Computed values

We ran PET-MAD-S 1.6+D3(BJ) (machine-learned potential) on Sc₂H₂IBr₃ (space group P3m1) and found that its second-order elastic constant C44 is 9.08 GPa and its isotropic Poisson ratio (VRH) is 0.237.

When MoMgSe₄ (space group C2/c) is calculated with SCAN+rVV10, the formation energy is -0.5 eV/atom.

When Au₂RhLa (space group I4/mmm) is calculated with vdW-DF-C09, the lowest q = 0 optical phonon frequency ν_opt (minus sign if imaginary) is 83.61 cm-1.

We ran hybrid DFT (HSE06) on Co₂C (space group Pnnm) (-1.5% (001) biaxial strain) and found that its atomic volume is 9 Å³/atom. Experiment gives unstrained Co2C (Pnnm) a volume of 9.38 Å³/atom (diffraction).

When HfSnS₂Se₂ (space group P3m1) (constrained to the SnPtS₂Se₂ lattice) is calculated with r2SCAN+rVV10, the lowest q = 0 optical phonon frequency ν_opt (minus sign if imaginary) is 21.28 cm-1.

When TaLaO₄ (space group I4₁/a) is calculated with evGW@r2SCAN, the computed Eg^dir is 7.934 eV.

When Cd₂Ge (space group Fm3̄m) is calculated with WC, the atomic volume is 23 Å³/atom.

When BC8 Si (+1.5% (110) biaxial strain) is calculated with spline MEAM (force field), the E(ε) − E(0) is 7.083 meV/atom and the ⟨σ∥⟩ (tension positive) is 3.424 GPa.

When Te4As3PI4 (space group P3m1) (+0.8% uniaxial strain along [1-100]) is calculated with ωB97X, the computed Eg^dir is 4.848 eV.

When HgSnAsSb (space group R3m) is calculated with DFT (PBEsol), the bulk modulus B0 is 45 GPa.

When AlAgCu₂S₄ (space group I4̄2m) is calculated with DFT (LDA), the formation energy is -0.5 eV/atom.

When Ta4MnCo (space group I422) is calculated with DFT (r2SCAN), the formation energy is 0.0 eV/atom.